First-principles data

PET-MAD-S 1.6 (machine-learned potential) predicts that LiScRhP in F-43m has a volume per atom of 14.0 Å3/atom. DFT (PBEsol) gives K2AgTlI4 in P2/m a calculated bandgap energy of 2.43 eV. r2SCAN meta-GGA predicts that Ti3CN2 in I4/mmm has an a-axis length of 3.013 angstrom, a cell parameter along the c axis of 12.86 angstrom, a density ρ of 5.224 g/cc and a mean nearest-neighbor separation of 2.119 angstrom. r2SCAN+rVV10 gives ZnPb3O4 in Pmm2 (in the ZnSn3O4 lattice) a calculated bandgap energy of 1.48 eV. HSE06 hybrid DFT predicts that BaCaLi2P2 in P-3m1 has a calculated bandgap energy of 1.39 eV. r2SCAN meta-GGA predicts that LaIrZn in P-6m2 (+1.6% strain applied along the [1-100] axis) has a calculated bandgap energy of 0.00 eV. Experimentally, Mg2Si (Fm-3m) has a formation enthalpy of -67 kJ/mol. HSE06 hybrid DFT predicts that Mg2Si in P-62m (remark: doubtful: it includes the strain energy of another functional's geometry) has a formation enthalpy of -0.11 eV per atom. HSE06 hybrid DFT gives HfTiZn in P4/nmm (remark: doubtful: it relaxed to a cell whose proportions differ from the given one's by over 8%) a volume per atom of 18.4 Å3/atom. PET-OMAD-S (machine-learned potential) predicts that Pb6S5 in C2/m (remark: without LO-TO splitting) has an ω_max(Γ) of 223 cm⁻¹. HSE06 hybrid DFT gives Mg6Pd2Cu in P-3m1 a formation enthalpy of -0.41 eV per atom. AM05 predicts that Li2YBiTe4 in P2/m has a formation enthalpy of -0.89 eV per atom. r2SCAN+D3(BJ) predicts that ordered ZrS1.5Te0.5 in Pm (remark: doubtful: the gap is so narrow that the bands may be crossed or inverted) has a calculated min. direct gap of 0.314 eV. In the lab, unstrained C (Fd-3m) shows a volume of 5.67 Å³/atom (323 K, diffraction). GFN1-xTB (tight binding) predicts that cubic diamond (C) (-2.4% strain applied along the [111] axis) has a volume per atom of 5.5 Å3/atom. HSE06 hybrid DFT predicts that Mo4Ru3Al in P4/mmm has a N(E) within ~0.2 eV of EF of 0.704 states/eV per atom. r2SCAN meta-GGA predicts that Al2VAsO8 in F-43m has a formation enthalpy of -2.31 eV per atom. TM predicts that Hf4PtPd in P4/mmm has a N(E) within ~0.2 eV of EF of 0.540 states/eV per atom.